Computed values

Calculations on K3F2Br (Immm) (+1.5% uniaxial strain along [100]) with r2SCAN meta-GGA yield a unit-cell edge length a of 4.375 Å, a lattice parameter b of 5.223 Å, a unit-cell edge length c of 13.33 Å, a calculated density of 2.564 g/cc, a mean NN distance of 2.704 Å and a d_min(Br–first shell) of 3.407 Å.

With HSE06 hybrid DFT, we obtain for Cd3Hg2Zn3S8 (P3m1) a unit-cell edge length a of 4.036 Å, a unit-cell edge length c of 26.63 Å, a calculated density of 5.264 g/cc, a mean NN distance of 2.446 Å, a d_min(Zn–first shell) of 2.341 Å and a distance from Zn to its farthest first-shell neighbor of 2.436 Å.

With r2SCAN meta-GGA, we obtain for orthorhombic BaPdAs2 (Cmcm) a unit-cell edge length a of 4.711 Å, a lattice parameter b of 17.33 Å, a unit-cell edge length c of 4.629 Å, a calculated density of 6.917 g/cc and a mean NN distance of 2.780 Å. As measured, it has a = 4.678, b = 17.33, c = 4.574 Å (X-ray diffraction, on the paper's own axes).

Calculations on orthorhombic TiMoSi2 (Pmm2) with DFT (PBEsol) yield a unit-cell edge length a of 3.070 Å, a lattice parameter b of 3.997 Å, a unit-cell edge length c of 4.656 Å, a calculated density of 5.814 g/cc and a mean NN distance of 2.600 Å.

With r2SCAN meta-GGA, we obtain for tetragonal CuBO2 (I-42d) a unit-cell edge length a of 4.326 Å, a unit-cell edge length c of 6.856 Å, a calculated density of 5.506 g/cc and a mean NN distance of 1.646 Å.

Calculations on CaMg2Bi2 (P-3m1) with r2SCAN meta-GGA yield a unit-cell edge length a of 4.747 Å, a unit-cell edge length c of 7.706 Å, a calculated density of 5.595 g/cc, a mean NN distance of 2.996 Å, a d_min(Ca–first shell) of 3.318 Å and a distance from Ca to its farthest first-shell neighbor of 3.318 Å. In experiments on it, a = 4.724, c = 7.651 Å (173 K, diffraction) and the density is 5.8 g/cm³ (Al2CaSi2 type, direct density measurement).

With r2SCAN meta-GGA, we obtain for trigonal Pb2SnS2Te (P-3m1) (pressurized to 6 GPa) a unit-cell edge length a of 4.189 Å, a unit-cell edge length c of 10.20 Å, a calculated density of 7.763 g/cc, a mean NN distance of 2.915 Å, a d_min(Sn–first shell) of 2.849 Å and a distance from Sn to its farthest first-shell neighbor of 2.849 Å.

Calculations on BiRhI6 (C2) with r2SCAN+D3(BJ) yield a unit-cell edge length a of 7.308 Å, a lattice parameter b of 12.66 Å, a unit-cell edge length c of 7.117 Å, a calculated density of 5.739 g/cc, a mean NN distance of 2.743 Å and a conventional unit cell angle β of 109.4 deg.

Calculations on orthorhombic DyTi2Co2 (Fmmm) with DFT (PBEsol) yield a unit-cell edge length a of 5.777 Å, a lattice parameter b of 5.786 Å, a unit-cell edge length c of 9.735 Å, a calculated density of 7.676 g/cc, a mean NN distance of 2.491 Å and a Dy–neighbour distance averaged over the 16 closest atoms of 3.140 Å.

With r2SCAN meta-GGA, we obtain for orthorhombic K3AlP2 (Ibam) ((001)-plane biaxial strain: +2.4%) a unit-cell edge length a of 7.862 Å, a lattice parameter b of 14.45 Å, a unit-cell edge length c of 6.339 Å, a calculated density of 1.903 g/cc, a mean NN distance of 2.816 Å and a d_min(K–first shell) of 3.170 Å.

Calculations on rhombohedral Ga3Al2N3P2 (R3m) with r2SCAN meta-GGA yield a unit-cell edge length a of 3.419 Å, a unit-cell edge length c of 42.60 Å, a calculated density of 4.240 g/cc and a mean NN distance of 2.002 Å.

Calculations on AgRhS2 (R-3m) with HSE06 hybrid DFT yield a unit-cell edge length a of 3.542 Å, a unit-cell edge length c of 21.31 Å, a calculated density of 5.915 g/cc, a mean NN distance of 2.363 Å and a minimum Rh–neighbor distance d_min of 2.359 Å.

With r2SCAN+D3(BJ), we obtain for trigonal HfSSe (P3m1) a unit-cell edge length a of 3.690 Å, a unit-cell edge length c of 18.13 Å, a calculated density of 6.743 g/cc, a mean NN distance of 2.597 Å, a d_min(S–first shell) of 2.541 Å and a distance from S to its farthest first-shell neighbor of 2.554 Å.

With r2SCAN meta-GGA, we obtain for YZrP2 (R-3m) a unit-cell edge length a of 3.851 Å, a unit-cell edge length c of 19.09 Å, a calculated density of 4.919 g/cc and a mean NN distance of 2.707 Å.

Calculations on trigonal In2AlP2As (P3m1) with r2SCAN meta-GGA yield a unit-cell edge length a of 4.124 Å, a unit-cell edge length c of 10.09 Å, a calculated density of 4.398 g/cc and a mean NN distance of 2.474 Å.

Calculations on rhombohedral BaIrF6 (R-3m) with r2SCAN meta-GGA yield a unit-cell edge length a of 7.494 Å, a unit-cell edge length c of 7.251 Å, a calculated density of 6.266 g/cc and a mean NN distance of 2.049 Å.

With r2SCAN meta-GGA, we obtain for gudmundite (FeSbS) a unit-cell edge length a of 6.015 Å, a lattice parameter b of 5.906 Å, a unit-cell edge length c of 5.996 Å, a calculated density of 7.063 g/cc, a mean NN distance of 2.309 Å and a conventional unit cell angle β of 112.2 deg. When FeSbS (P21/c) is measured, a = 6.049, b = 5.934, c = 6.051 Å (single crystal, single-crystal X-ray diffraction, on the paper's own axes) and the density is 6.94 g/cm³ (gudmundite, X-ray density).

With r2SCAN meta-GGA, we obtain for tetragonal ZnAl2Se4 (P-42m) ([110] axis strained uniaxially by +0.75%) a unit-cell edge length a of 5.471 Å, a unit-cell edge length c of 5.617 Å, a calculated density of 4.298 g/cc, a mean NN distance of 2.419 Å, a d_min(Zn–first shell) of 2.460 Å and a distance from Zn to its farthest first-shell neighbor of 2.461 Å. Measurements on unstrained ZnAl2Se4 (chalcopyrite type, I-4) find a density of 4.37 g/cm³.

Calculations on trigonal FrRb2I3 (P-3m1) with r2SCAN meta-GGA yield a unit-cell edge length a of 5.342 Å, a unit-cell edge length c of 13.20 Å, a calculated density of 3.943 g/cc, a mean NN distance of 3.755 Å and an I–neighbour distance averaged over the 6 closest atoms of 3.791 Å.

Calculations on rhombohedral WSTe (R3m) (pressurized to 3 GPa) with r2SCAN+D3(BJ) yield a unit-cell edge length a of 3.317 Å, a unit-cell edge length c of 19.16 Å, a calculated density of 9.372 g/cc, a mean NN distance of 2.510 Å, a d_min(Te–first shell) of 2.699 Å and a distance from Te to its farthest first-shell neighbor of 2.699 Å.

With r2SCAN meta-GGA, we obtain for orthorhombic FeNi4 (Immm) ((100)-plane biaxial strain: -1.5%) a unit-cell edge length a of 2.507 Å, a lattice parameter b of 3.448 Å, a unit-cell edge length c of 12.24 Å, a calculated density of 9.119 g/cc, a mean NN distance of 2.427 Å and a d_min(Ni–first shell) of 2.417 Å. Measurements on unstrained Fe0.2Ni0.8 (alloy, fcc, Fm-3m) find a density of 8.65 g/cm³ (298 K).

Calculations on tetragonal Zr2Co (I4/mcm) with r2SCAN meta-GGA yield a unit-cell edge length a of 6.296 Å, a unit-cell edge length c of 5.566 Å, a calculated density of 7.267 g/cc and a mean NN distance of 2.708 Å. When it is measured, a = 6.367, c = 5.513 Å (CuAl2 type).

With r2SCAN meta-GGA, we obtain for tetragonal YHfCu4 (P4/mmm) a unit-cell edge length a of 3.348 Å, a unit-cell edge length c of 8.606 Å, a calculated density of 8.976 g/cc and a mean NN distance of 2.679 Å.

Calculations on monoclinic ordered Ba0.5Sr0.5Pb2Te3 (C2/m) ([010] axis strained uniaxially by -3.6%) with r2SCAN meta-GGA yield a unit-cell edge length a of 8.233 Å, a lattice parameter b of 13.64 Å, a unit-cell edge length c of 8.214 Å, a calculated density of 6.895 g/cc, a mean NN distance of 3.236 Å and a d_min(Pb–first shell) of 3.195 Å.